Simulation summary

At the GGA-PBEsol level, the NaSi₂N₃ (110) surface (space group Cmc2₁) (14.3 Å film) shows a surface energy of 1.51 J/m².
At the SevenNet-l3i5 (machine-learned potential) level, the neutral S vacancy in CaSO₄ (space group F-43m) (24-atom cell, from the pure elements) shows a formation energy of 14.08 eV.
According to LAK, the SnZnO₃ (100) surface (space group C2/m) (18.9 Å film) has an ionization potential of 6.37 eV.
At the GGA-PBE level, a Zn dopant on an Au site (site 2 of 3) in Sn₆CuAu₅ (space group R-3) (20% Zn) shows a lattice constant a of 7.659 Å, a lattice constant c of 16.24 Å, a mean distance from the doped site to its 8 nearest neighbours of 2.848 Å and a change in volume per atom of -0.922 %.
At the GGA-PBE level, a (0001) film of SiO2 (about 9 Å thick, with Se for the outermost O) shows a calculated band gap of 2.44 eV.
At the rev-vdW-DF2 level, a two-dimensional crystal of PtSnS₂Se₂ (space group C2/m) (2 layers) shows an ionization potential of 5.47 eV.
When Ge (phase not stated) is measured, the bulk modulus is 77 GPa (powder, from equation-of-state fit, energy-dispersive X-ray diffraction). According to GGA-PBE, simple cubic Ge (space group Pm-3m) has a bulk modulus of 69 GPa.
According to GGA-PBE, neutral Li at an interstitial site in willemite-II Si₃N₄ (28-atom cell, N-rich) has a formation energy of 4.34 eV.
According to GFN1-xTB (tight binding), GaAlP₂ (space group P-4m2) has a highest zone-centre vibration of the computed cell of 368.3 cm⁻¹ and an energy of mixing from GaP and AlP in the F-43m structure of -46.37 meV/atom.
At the r²SCAN level, the Mo₂W (10-10) surface (space group P-3m1) (3.8 Å film) (remark: doubtful: it includes the strain energy of another functional's geometry) shows a surface energy of 3.21 J/m².
According to GGA-PBEsol, the PbMgLi₂ (0001) surface (space group P6₃/mmc) (8.6 Å film) has a surface energy of 0.33 J/m².
According to GGA-PBE, the neutral O vacancy (site 6 of 6) in Ti₃SrBa₂O₉ (space group P4mm) (30-atom cell, from the pure elements) has a formation energy of 5.15 eV.
At the r2SCAN+D3(BJ) level, the rock-salt LaSe (110) surface (space group Fm-3m) (4.3 Å film) shows a surface energy of 1.13 J/m².
According to LDA, neutral Ru on the Ti site in Ru₃TaTi₂ (space group P4/mmm) (24-atom cell) has a mean outward shift of the defect site's first shell of neighbours of 0.072 Å and a largest shift of a host atom of 0.204 Å.
According to GGA-PBE, GaY₂N₃ (space group R3) has a calculated band gap of 1.67 eV.
According to MACE-MPA-0 (machine-learned potential), neutral S on the Se site in Ge₃SSeTe (space group Cm) (24-atom cell, from the pure elements) has a formation energy of 0.04 eV.
At the GGA-PBEsol level, the GaInPSb (11-20) surface (space group P3m1) (6.3 Å film) shows an electron affinity of 4.68 eV.
According to GGA-PBE, the (111) facet of awaruite (FeNi₃) (4.1 Å film) has a net magnetic moment of 1.18 μB per atom.
According to GGA-PBEsol, NiIrGeSi (space group Pmc2₁) has a volume of 13.6 Å³ per atom.
At the LAK level, Cr12CdHgGe2 (space group Fm-3) shows an energy of mixing from Cr6CdGe and Cr6HgGe in the Pm-3 structure of -0.743 meV/atom.
According to HSE06@PBE, a two-dimensional crystal of Pt₂SnS₆ (space group C2/m) (1 layer) has an electron affinity of 4.41 eV.
According to GGA-PBEsol, the TiHfSi₂ (010) surface (space group Pmc2₁) (10.2 Å film) has a work function of 3.98 eV.
At the SevenNet-l3i5 (machine-learned potential) level, ZrHfO₄ (space group C2/m) shows a bulk modulus of 179 GPa.
According to GGA-PBE, the neutral Al vacancy (next to 6 Al and 6 Ni) in Al₃Ni₂Ti (space group P-3m1) (24-atom cell, from the pure elements) has a formation energy of 1.86 eV.
According to r²SCAN, the PdPtSi (100) surface (space group I-4m2) (6.1 Å film) (remark: doubtful: it includes the strain energy of another functional's geometry) has a surface energy of 1.32 J/m².
When TiSrO3 (Pm-3m) is measured, the volume is 11.91 Å³/atom (diffraction). At the MACE-MPA-0 (machine-learned potential) level, cubic TiSrO₃ shows a volume of 12.3 Å³ per atom.
According to WC, a two-dimensional crystal of PtMnSeS₃ has a largest spin moment on one atom of 2.938 μB.
According to GGA-PBEsol, AgNa₃F₄ (space group Pm-3m) has an energy of mixing from AgF and NaF in the Fm-3m structure of 16.16 meV/atom.
At the MACE-MPA-0 (machine-learned potential) level, the neutral As vacancy (next to 2 Al) in AlBa₃As₃ (space group Cmce) (28-atom cell, from the pure elements) shows a formation energy of 2.85 eV.
At the r2SCAN+rVV10 level, the Al₄InP₃As₂ (11-20) surface (space group R3m) (4.0 Å film) shows an ionization potential of 6.02 eV.
At the PBE0@PBE level, the SrLiSb (010) surface (space group Pnma) (9.5 Å film) shows a calculated smallest direct gap of 2.270 eV.
According to vdW-DF-cx, the (11-20) surface of Al3PAs2 (space group P3m1) (5.9 Å film) has an electron affinity of 5.03 eV.